Computed values

| formula | symmetry | system | experiment | functional | volume [Å³ per atom] |
|---|---|---|---|---|---|
| Bi1 F1 O6 P2 | P1̄ | - | - | r2SCAN+rVV10 | 13 |
| GdIn3O6 | Ia-3 | - | - | r2SCAN | 14 |
| NaZn2Po2 | C2/m | no spin | - | r2SCAN | 33 |
| Bi2 Ni2 S5 | C2/m | - | - | r2SCAN | 20 |
| O5 Pt1 Y2 | Cc | - | - | r2SCAN | 13 |
| Ag4 Mn1 O3 S1 | P1 | - | - | r2SCAN+rVV10 | 15 |
| O5 Sn3 V1 | P2₁/c | - | - | r2SCAN+U+rVV10 | 15 |
| bismuth niobate (BiNbO₄) | P2₁ | - | BiNbO4 (P-1): volume = 13.55 Å³/atom (diffraction) | r2SCAN | 18 |
| Cu2 Mg1 Si1 Te4 | I4̄ | - | - | r2SCAN+rVV10 | 27 |
| Si5 W2 | I4/mmm | NSP calculation | - | r2SCAN | 14 |
| AgMg2InS4 | Cm | - | - | r2SCAN | 24 |
| Ge1 O5 Ru2 | P1̄ | - | - | r2SCAN | 11 |
| HfZr2N4 | Pnma | - | - | r2SCAN | 12 |
| Ag2 Bi4 Se7 | R3̄m | - | - | r2SCAN+rVV10 | 26 |
| Cu2 Ir1 O4 | Imma | - | - | r2SCAN | 11 |
| Mg3O2S | C2/m | - | - | r2SCAN+rVV10 | 13 |
| Al4Si3 | R-3m | - | - | r2SCAN | 21 |
| La2 Mg2 Te5 | Cmc2₁ | - | - | r2SCAN+rVV10 | 31 |
| N4 O8 Zr7 | P1 | - | - | HSE06 | 12 |
| Fe3 Si4 Th2 | Cmcm | - | - | r2SCAN | 17 |
| Al4 B14 Ni3 Tc7 V7 | Amm2 | - | - | r2SCAN | 10 |
| Al1 Cu10 Ga5 In4 S20 | P1 | - | - | r2SCAN | 20 |
| Ta3Se4 | Pnnm | - | - | r2SCAN+rVV10 | 19 |
| Ga3 N5 W1 | Cmc2₁ | - | - | r2SCAN | 11 |
| Ba3 Cu2 Se4 Sr1 | P6₃22 | - | - | r2SCAN | 29 |
| Cr3CoNiGeC | F-43m | - | - | r2SCAN | 11 |
| α-AgCuPO₄ | - | - | volume = 11.65 Å³/atom (293 K, diffraction) | r2SCAN+rVV10 | 11 |
| Ca4 Ni1 O5 | R3̄m | - | - | r2SCAN+U | 13 |
| Ag2 Ca1 Hf1 O4 | Pbcm | - | - | r2SCAN | 15 |
| Cr1 Rh1 Sn2 | P3̄m1 | - | - | r2SCAN | 21 |
| Cr1 Dy1 O6 Te1 | P3̄1c | - | - | r2SCAN+U | 12 |
| Ag1 O1 Pt3 | C2/m | - | - | r2SCAN | 15 |